Simulation summary

formula & space group & case & experiment & theory & V/N [Å³ per atom] \\
\hline
monoclinic Ga2 In1 O6 Sc1 & Cm & biaxial ε$_{∥}$ = +1%, (001) plane & - & SevenNet-0+D3(BJ) (machine-learned potential) & 12.3 \\
tetragonal O2 Sn1 & P4$_{2}$/nmc & - & O2 Sn1 (P42/mnm): volume 11.91 Å³/atom (diffraction) & SevenNet-l3i5+D3(BJ) (machine-learned potential) & 11.6 \\
zinc-blende GaAs & F-43m & - & volume 22.59 Å³/atom (diffraction) & revTPSS & 22.7 \\
orthorhombic As1 Nb1 P1 Ta1 & Imm2 & - & - & LDA & 16.2 \\
monoclinic In5 N6 Y1 & P2/m & - & - & PBEsol & 12.9 \\
monoclinic O3 W1 & P2$_{1}$/c & - & O3 W1 (P4/nmm): volume 13.83 Å³/atom (diffraction) & PBEsol & 13.6 \\
10H-ZnS & - & +3% uniaxial strain parallel to [0001] & unstrained ZnS (10-layer polytype, P63mc): volume 19.76 Å³/atom (diffraction) & PBE & 20.5 \\
orthorhombic Al1 Cu1 Nb2 & Pmmm & - & - & rev-vdW-DF2 & 16.0 \\
trigonal Hf1 N3 Ti1 Zr1 & P3m1 & biaxial ε$_{∥}$ = -3%, (0001) plane & - & PET-OMAD-S (machine-learned potential) & 10.5 \\
SnSiGe2 & R-3m & +2.25% biaxial strain in the (0001) plane & - & GFN1-xTB (tight binding) & 26.4 \\
monoclinic Al1 Ga3 N4 & Cm & - & - & PBE+D3(BJ) & 11.4 \\
monoclinic O5 Sb2 & P2$_{1}$/c & under 2.5 GPa pressure & O5 Sb2 (C2/c) at ambient pressure: volume 11.37 Å³/atom (diffraction) & r²SCAN+rVV10 & 11.2 \\